DFT results

PBE+D3 gives N substituting for O (6-fold site) in hexagonal La2O3 (space group P-3m1) (1 in 18) (remark: doubtful: it includes the strain energy of another functional's geometry) a substitution energy of 5.29 eV.
PET-OMat-S (machine-learned potential) predicts that the Va_Si⁰ defect in tetragonal diplatinum silicide (Pt-rich case, periodic cell with 24 atoms) has a defect formation energy of 0.11 eV.
GGA-PBE predicts that Ge substituting for Sb in InAlSb2 (space group P-4m2) (1 in 16) has a lattice constant a of 4.494 Å, a lattice constant c of 6.465 Å, a mean distance from the doped site to its 4 nearest neighbours of 2.590 Å and a change in volume per atom of -1.381 %.
LDA gives AlCu (space group R-3m) a density of states within about 0.4 eV of the Fermi level of 0.322 states/eV per atom.
GGA-PBE predicts that the Va_Sb⁰ defect in gallium antimonide (space group I-4m2) (cell size N_atoms = 32) has a density of states within about 0.4 eV of the Fermi level of 0.446 states/eV per atom.
GGA-PBE predicts that the (010) surface of MnP-type platinum silicide (3.6 Å thick layer) has a surface energy of 1.09 J/m2.
GGA-PBEsol gives the Va_O⁰ defect (site 2 of 4) in HfSnGe2O8 (space group Cmm2) (24-atom supercell, elemental reference states) a defect formation energy of 4.57 eV.
LDA predicts that a sheet of Cd2HgCl6 (space group C2/m) (1 layer) has an energy of formation of -1.06 eV/atom.
GGA-PBEsol predicts that the (11-20) surface of magnesium tin nitride (space group P3m1) (8.6 Å thick layer) (remark: doubtful: it includes the strain energy of another functional's geometry) has a surface energy of 1.40 J/m2.
GGA-PBEsol predicts that ZrTi3Ge4Si4 (space group C222) has a calculated band gap of 0.00 eV.
PET-OMat-S (machine-learned potential) predicts that the (11-20) surface of hexagonal iron monotelluride (8.0 Å thick layer) has a surface energy of 0.54 J/m2.
GGA-PBE gives a (11-20) film of CaMg (about 7 Å thick ({110} on the underlying cubic axes)) a density of states within about 0.2 eV of the Fermi level of 0.984 states/eV per atom.
HSE gives an ultrathin sheet of silver(I) iodide-IV (layer number N = 1) a calculated smallest direct gap of 3.123 eV. In the lab, bulk AgI (P63mc) shows a band gap of 2.8 eV.
GGA-PBEsol predicts that an ultrathin sheet of Al2TeSe has a lattice constant a of 3.891 Å, a mean distance to the nearest neighbour of 2.550 Å, a height between the outermost atoms of 5.033 Å and a mean distance from Te to its 3 nearest neighbours of 2.631 Å.
PET-OMAD-S (machine-learned potential) predicts that diamond cubic Si (space group Fd-3m) has a longitudinal speed of sound in a polycrystal of 8.176 km/s, a transverse speed of sound in a polycrystal of 4.671 km/s and an elastic Debye temperature of 568.8 K. In the lab, it shows a longitudinal speed of sound of 9.04 km/s, a transverse speed of sound of 5.32 km/s (298 K, quasi-isotropic) and a Debye temperature of 647 K (calorimetric, low-temperature limit, T to 0 K).
HSE06@PBE gives an ultrathin sheet of Bi2Br3I3 (remark: doubtful) an ionization energy of 7.31 eV.
PBE+D3(BJ) gives HfZr2SnS8 (space group Cm) a calculated smallest direct gap of 0.811 eV.
GGA-PBE predicts that the H_i⁰ defect in cubic diamond (carbon) (cell size N_atoms = 54) (remark: doubtful) has a net spin moment of the cell of 0.926 μB.
LDA predicts that a sheet of α-SnO (space group P4/nmm) (3 layers) has an ionization energy of 4.59 eV. In experiments on SnO (P4/nmm), the ionisation energy is 4.65 eV (film, p-type, measured in air, photoelectron spectroscopy in air).
GGA-PBE predicts that a (110) slab of mercuric telluride (about 14 Å thick, with sulfur in place of the outermost tellurium) has an electron affinity of 5.20 eV.
GGA-PBEsol predicts that an ultrathin sheet of germanium arsenide (remark: doubtful) has a mean electron mass of 0.18 m_e.
GGA-PBE predicts that the (110) surface of K2ClBr (space group P4/mmm) (9.8 Å film) has a mean distance to the nearest neighbour of 3.221 Å, a distance between the film's outermost nuclei of 6.765 Å and a shortest distance between two atoms of 3.141 Å.
rev-vdW-DF2 gives the (110) surface of fluorite-type cobalt disilicide (3.8 Å thick layer) (remark: doubtful: it includes the strain energy of another functional's geometry) a surface energy of 1.84 J/m2.
PBE+D3(BJ) gives an ultrathin sheet of NbOBrI (space group C2) (2 monolayers) a calculated band gap of 0.77 eV.
r²SCAN predicts that SnSi2GeO8 (space group P1) has a density of 3.429 g/cm³, a mean distance to the nearest neighbour of 1.675 Å, a lattice constant a of 5.005 Å, a lattice constant b of 5.021 Å, a lattice constant c of 7.236 Å and a mean distance from Si to its 4 nearest neighbours of 1.618 Å.
LDA gives the Sn_Al defect in wurtzite aluminium phosphide (doped with 12.5% tin) a lattice constant a of 3.893 Å, a lattice constant c of 6.306 Å, a mean distance from the doped site to its 4 nearest neighbours of 2.533 Å and a change in volume per atom of 2.993 %.
PET-OMat-S (machine-learned potential) gives AlIn5Ga2N6As2 (space group Imm2) an energy of formation of -0.06 eV/atom.
PET-OMAD-S (machine-learned potential) predicts that Ga2Al3As2Sb2P (space group Cm) has a volume of 24.5 Å³/atom.
HSE06@PBE gives the (001) surface of rock-salt strontia (space group Fm-3m) (13.0 Å thick layer) a calculated band gap of 3.81 eV. In the lab, bulk SrO (Fm-3m) shows a band gap of 5.77 eV.
GGA-PBE predicts that a neutral Ni vacancy (9-fold site) in Ni2Al5 (space group P63/mmc) (28-atom cell) has a mean outward shift of the defect site's first shell of neighbours of -0.046 Å and a largest shift of a host atom of 0.145 Å.
GGA-PBE predicts that the (111) surface of fluorite CdF2 (space group Fm-3m) (15.9 Å film) has an ionization energy of 8.26 eV. Measurements on CdF2 (Fm-3m) find an ionisation energy of 11.7 eV (photoemission threshold, Ar-sputtered and annealed surface, UPS).
r²SCAN+SOC predicts that Ti3Ta3Ru4Cu2 (space group P-3m1) has a density of states within about 0.4 eV of the Fermi level of 0.513 states/eV per atom.